Computed values

According to vdW-DF3-opt2, terbium iron garnet (Tb3Fe5O12) has a C33 of 254 GPa, a C44 of 68.5 GPa and a C66 of 68.5 GPa. At the r2SCAN level, alpha-CuN3 shows a computed minimum direct band gap of 1.39 eV. Experimentally, CuN3 (I41/a) has a band gap of 4.17 eV. According to evGW0, CdTe (using the r2SCAN-rVV10 relaxed structure) has a computed band gap Eg of 1.89 eV. Measurements on it find a band gap of 1.45 eV (298 K). At the RPA level, heazlewoodite (Ni3S2) (structure from r2SCAN relaxation) shows a formation energy of -0.34 eV/atom. When it is measured, the formation enthalpy is -48.5 kcal/mol (heazlewoodite). According to rVV10, CuSiO3·H2O (R-3) has a Cu spin moment of 0.62 Bohr magnetons. According to r²SCAN+rVV10, beta-Mo2N has a B0 of 326 GPa. In the lab, Mo2N (phase not stated) shows a bulk modulus of 301 GPa. According to r²SCAN+rVV10, wurtzite CdSe (P63mc) has a static dielectric constant ε0 of 9.6. As measured, CdSe (P63mc) has a static permittivity of 9.7. At the r²SCANh level, BaCuSF (P4/nmm) (structure from r2SCAN relaxation) shows a computed band gap Eg of 2.58 eV. Experimentally, it has a band gap of 3.2 eV (P4/nmm, 298 K, bulk, undoped). At the PBE+D3 level, monoclinic CsH2PO4 (P21/m) shows a formation energy of -1.88 eV/atom. As measured, it has a formation enthalpy of -374 kcal/mol (298 K). At the LDA level, B20 MnSi (P213) shows a cell parameter a of 4.429 Å. In experiments on MnSi (P213), a = 4.558 Å (cubic B20, X-ray diffraction). At the rev-vdW-DF2 level, Ba2CuTeO6 (C2/m) (remark: in its own antiferromagnetic order) shows a magnetic moment per atom of 0.00 μB per atom. According to CAM-B3LYP, Ba3P3O10Cl (Pca21) (on the r2SCAN structure) has a computed band gap Eg of 10.10 eV. According to revPBE+D3, CoFe2O4 (Imma) (remark: D3 may have made this false) has an isotropic shear modulus of 56.2 GPa, an isotropic Young's modulus of 152 GPa and a ν (polycrystalline) of 0.353. In experiments on CoFe2O4 (Fd-3m), the Poisson's ratio is 0.307 (polycrystal, 95% dense, ultrasonic longitudinal and transverse speeds). According to r²SCANh, cubic Laves phase HfCo2 has a magnetic moment per atom of 0.70 μB per atom. At the rev-vdW-DF2 level, ScOs2 (P63/mmc) shows a cell parameter a of 5.195 Å and a c-axis length of 8.488 Å. Measurements on it find a = 5.179, c = 8.484 Å (C14). At the optB88-vdW, Reuss's bound, as under hydrostatic pressure level, Ni2Si (Pnma) shows a B0 of 173 GPa. In experiments on it, the bulk modulus is 147 GPa (Pbnm, third-order Birch-Murnaghan fit to 75 GPa, X-ray diffraction).